DFT results

- HfSiO4 (I41/amd): evGW0 from r²SCAN evGW0 direct band gap 8.96 eV
- Hf18Si19 (P-4m2): r²SCAN weighted surface energy γ̄ (Wulff shape) 1.39 J/m^2, Wulff area fraction of the main facet family 39 %, equilibrium crystal shape (ECS) flatness 1.47, crystal elongation from the Wulff construction 1, Wulff crystal sphericity 0.83, E_form (5 nm NP) -0.577 eV per atom
- Mg2Ti3Pt23 (P4mm): r²SCAN B0 244 GPa
- Pd17Tl7 (P4/mmm, #123): r²SCAN mass density 13.26 g/cm3, E_hull (compound itself excluded from the hull) 45 meV per atom, cohesive energy Ec 3.72 eV per atom, Fermi-level density of states 0.40 per eV per atom
- BaHfS3 (Pnma, #62): r²SCAN+rVV10 shear modulus 39 GPa, modulus of elasticity in tension 102 GPa
- Ag2Nb3O7F3 (Cc, #9): HSE computed minimum vertical gap between the valence and conduction bands 3.20 eV, bandgap calculated with spin–orbit coupling (SOC) 3.04 eV
- In(NO3)(OH)F (C2/m, #12), (001) slab, atoms: as cut: HSE06, as a correction to r²SCAN+rVV10 ionization potential from the HSE06 hybrid functional 9.64 eV, HSE06 electron affinity 4.46 eV
- ZnAs2O4 (P2_1/c, #14): r²SCAN mean atomic volume 14.7 Å³/atom [expt.: volume 14.33 Å³/atom (diffraction)]
- ZnGa2Se2S2 (P-42m): r²SCAN+rVV10 ionisation energy of a hydrogen-like donor 32.5 meV, donor Bohr radius 23.6 angstrom, ε_static (point-charge screening) 9.4
- NaTi5O4 (P6_3/mmc, #194): r²SCAN+rVV10 mass density 4.79 g/cm3, E_hull (compound itself excluded from the hull) 111 meV per atom, cohesive energy Ec 5.93 eV per atom, Fermi-level density of states 0.67 per eV per atom
- Ca4Ni3V(P2O7)4 (P1, #1): r²SCAN+U mean atomic volume 11.4 Å³/atom
- YAuO2 (R-3m, #166): HSE formation energy from the elements -2.33 eV per atom
- ordered In0.5Ga0.5S (C2/c, #15): r²SCAN mean atomic volume 25.6 Å³/atom
- FeNi3Ge4 (Pm): r²SCAN B0 132 GPa
- ordered Sr0.5Ca0.5O2 (R-3, #148): r²SCAN mass density 3.66 g/cm3, E_hull (compound itself excluded from the hull) 102 meV per atom, cohesive energy Ec 4.55 eV per atom
- Bi2Ti2O7 (Ima2, #46): r²SCAN mean atomic volume 13.0 Å³/atom
- Pt2B (P6_3/mmc, #194): r²SCAN mean atomic volume 12.8 Å³/atom
- Ba2ZnHfGeO3 (P4/nmm): GGA-PBEsol surface energy of the most stable facet and termination 0.32 J/m^2, WF of the most easily formed facet in its most stable termination 1.96 eV
- MgAl2SnP4 (Pc, #7): r²SCAN formation energy from the elements -0.57 eV per atom
- RbTaTeO6 (P-31c, #163): HSE computed VBM–CBM gap 4.04 eV
- PaNiRhGa2 (P4/nmm, #129), (112) slab: r²SCAN adsorption energy of intact CH4 (r²SCAN) -0.29 eV
- Fe3TiN4 (R-3m, #166): OFR2 mean atomic volume 8.5 Å³/atom
- Ca2YTh3Sb6 (C2/m, #12), temperature: 1200: PET-MAD, by classical dynamics mean αL (300–1200 K) from uMLIP molecular dynamics 11.3 ppm/K
- CsK5Mg6F18 (C2/m, #12): r²SCAN+rVV10 B0 80 GPa
- La7ThTa7SiO32 (P1, #1): GGA-PBEsol formation energy from the elements -3.28 eV per atom
- NbOsSi (Pnma), neutral Os vacancy, Os-rich: r²SCAN E_form 1.93 eV
- ordered In0.5Al0.5N (I-42d, #122): HSE computed minimum vertical gap between the valence and conduction bands 2.57 eV [expt.: In0.5Al0.5N (alloy, wurtzite, P63mc): optical gap 2.56 eV (film, sputtered on sapphire, degenerate n-type 10^20-10^21 cm-3, Burstein-Moss shifted)]
- KMo5SeS9 (P-1, #2), (001) slab, slab: large: RPBE hydrogen adsorption energy calculated with the RPBE functional 0.02 eV, ΔE(*H) − ΔE(*OH) (GGA-RPBE) -1.17 eV
- LiB (P63/mmc): r²SCAN+rVV10 mean atomic volume 10.8 Å³/atom
- HoErOs2B4 (P2_1/m, #11), (100) slab: r²SCAN+rVV10 work function Φ 2.98 eV
- LiAg24Sr7F48 (Cmm2, #35): r²SCAN computed VBM–CBM gap 0.24 eV
- K2PbZnO4 (Pc, #7): r²SCAN mass density 5.06 g/cm3, E_hull (compound itself excluded from the hull) 47 meV per atom, cohesive energy Ec 3.58 eV per atom